Calculated properties

## L21 Co2TiSi
optB86b-vdW results
magnetic moment: 0.5 μB per atom
lab value: saturation moment per atom 0.49 μB (L2_1 Heusler, 5 K, SQUID magnetometry)

## SrHI3O9 [P21/c, monoclinic]
optB86b-vdW results
volume: 15 Å³ per atom

## CdCr2Se4 spinel
optB88-vdW results
lattice constant a: 10.848 Å
lab value: a = 10.74 Å (cubic spinel, 300 K, X-ray diffraction)

## stannite-type Cu2ZnGeSe4
HSE06+D3 results
calculated least direct gap: 1.02 eV
lab value: Cu2ZnGeSe4 (I-4): band gap 1.38 eV (powder, diffuse reflectance)

## klockmannite CuSe
vdW-DF2 results
formation energy: -0.2 eV per atom
lab value: formation enthalpy -39.5 kJ/mol (α, 298.15 K, direct synthesis calorimetry)

## cubic Laves phase HfZn2
MS2 results
lattice constant a: 7.212 Å
lab value: a = 7.32 Å (diffraction)

## cubic ZrO2
DFT-r2SCAN results
cohesive energy: 7.48 eV per atom
lab value: ZrO2 (phase not stated): cohesive energy 7.7 eV per atom (heat of atomization, solid oxide)

## Na2Ti6O13 [C2/m, monoclinic], on the r2SCAN structure
PBE0 results
calculated band gap: 5.4 eV
lab value: band gap 3.5 eV (powder)